Computed values

We ran r2SCAN on LuPaO4 (space group P4/mmm) and found that its net spin moment is 0.00 μB/atom.
We ran r2SCAN on Al5As3S3(101) surface (space group Cm) and found that its surface energy is 0.76 J m⁻².
We ran PBEsol on NiGaSn (space group F-43m) and found that its G is 45 GPa and its modulus of elasticity in tension is 117 GPa.
When rhombohedral LaAlO3 (space group R-3c) (gap: HSE06, wavelength: 589, thickness: 500) is calculated with r²SCAN with independent particles and HSE06's gap, at long wavelengths, the n(0) (IPA) is 2.02 and the Δn(ω→0) in the IPA is 0.016. Experimentally, it has a refractive index of 2 (single crystal, at 611 nm).
When the (131) surface of Li2NiO3 (space group C2/m) (no spin) is calculated with r²SCAN+U, the E_vac − E_VBM is 6.01 eV.
When MgGaO(BO3) (space group Pnma) (gap: HSE06, wavelength: 589, thickness: 500) is calculated with r²SCAN with independent particles and HSE06's gap, where absorption reaches 1 per μm, the photon energy at which the absorption coefficient reaches 1 μm⁻¹ is 5.44 eV.
We ran r²SCAN+rVV10 on γ-TaON and found that its average volume per atom is 13.4 Å³/atom. Experimentally, it has a volume of 13.51 Å³/atom (diffraction).
When Ta6W3Re (space group P21/m) is calculated with r²SCAN, intrinsic part, bands filled at 300 K (remark: two meshes differ by 67), the r2SCAN spin Hall conductivity with spin polarization parallel to the spin current is 100 ħ/e S/cm.
We ran Meep, on r²SCAN with the gap of HSE06 on TlNi3O6 (space group Cmcm) and found that its WGP extinction ratio at 365 nm is 22.8 dB and its transmittance of the wire-grid polariser at a wavelength of 365 nm is 68 %.
We ran r²SCAN with the coupling to phonons on Hf3TaAl2C2 (space group P3m1) and found that its linear specific heat coefficient at the r2SCAN level is 8.70 mJ/(mol K²).
We ran AMSET without the carriers' screening of phonons (r²SCAN's bands fitted to HSE06's, with spin-orbit coupling) on SbSe2 (space group C2/m) and found that its polar optical phonon (POP) fraction of intrinsic hole scattering at 600 K is 96 %, its best-to-worst-axis S²σ ratio at 600 K from AMSET, at the hole concentration that maximises the best-axis S²σ is 16.9, its doping-optimised p-type AMSET power factor along the most favourable axis at 600 K is 18.2 μW/(cm K²), its electrical conductivity σ computed with AMSET for 10¹⁹ cm⁻³ hole doping at 600 K is 48 S/cm and its AMSET-calculated mobility at 600 K for a hole concentration of 10¹⁹ cm⁻³ is 30 cm2/V·s.
We ran r2SCAN on ilmenite-type CaSnO3(0001) surface and found that its surface energy is 0.93 J m⁻².
We ran r²SCAN+rVV10 on Li2ZnSiS4 (space group I-4) and found that its bulk modulus is 51 GPa.
When Ga2BAs3O12(10-12) surface (space group P6_3/m) is calculated with r2SCAN, the surface energy is 0.87 J m⁻².
When Sc6BeTe2 (space group P-62m) is calculated with linear response in r²SCAN, the EPC constant λ calculated with r2SCAN is 0.55.
When ZrTe4 (space group P4/mcc) is calculated with r2SCAN, the MFP below which phonons contribute 50% of κ_lat at room temperature (r²SCAN, BTE) is 51.7 nm and the τ_4ph⁻¹/τ_tot⁻¹ for heat-carrying modes (r2SCAN-BTE, T = 300 K) is 3.0 %.
When La3Ti2N6 (space group I4/mmm) is calculated with r2SCAN, the bulk modulus is 163 GPa.
We ran r²SCANh on Ga2VO4 (space group Imma) and found that its ΔEf is -2.24 eV/atom.
When Y5Te4I (space group I4/m) is calculated with r²SCAN+rVV10, the average volume per atom is 29.6 Å³/atom.
We ran r²SCAN0 on CaFe2O4-type CaGa2O4 and found that its net spin moment is 0.00 μB/atom.
When the (201) surface of KPd2Pb2 (space group C2/m) is calculated with r2SCAN, the E_vac − EF is 3.46 eV.
When B8 BeTe is calculated with r2SCAN, the ΔEf is 0.09 eV/atom.
When GaCr4Se8 (space group F-43m) is calculated with r2SCAN, the net spin moment is 0.85 μB/atom.
We ran r2SCAN on FeB-type HfSi(210) surface and found that its E_vac − EF is 4.15 eV.
We ran strained cells' stresses (r²SCAN) on Zn2OS (space group I-42d) and found that its input longitudinal modulus for the AMSET calculation is 160 GPa.
We ran phonons alone in r²SCAN, at 300 K on SrPd4As2 (space group P4_2/mnm) and found that its r2SCAN electron mean free path at room temperature, including any spin-orbit correction is 5.5 nm and its resistivity due to phonon scattering at room temperature, calculated with the r2SCAN functional and any correction for spin-orbit interaction is 37.53 micro-ohm cm.
When KCo2N2 (space group I4/mcm) is calculated with LDA, the ΔEf is -0.25 eV/atom.
When ZrAsH(10-10) surface (space group P-6m2) is calculated with r2SCAN, the surface energy is 1.82 J m⁻².
When V3MoO6 (space group R32) is calculated with HSE06, the calculated smallest direct gap is 1.62 eV.
We ran r²SCAN+U on alpha-Ga2O3 (space group R-3c) and found that its net spin moment is 0.00 μB/atom.
When SrHf3N4 (space group P63/mmc) (wavelength: 633, thickness: 10) is calculated with PBEsol, from the optical spectrum, the ωp,intra is 4.72 eV.
When Ba11(CN2)2N6 (space group Pnn2) is calculated with r2SCAN, the bulk modulus is 48 GPa.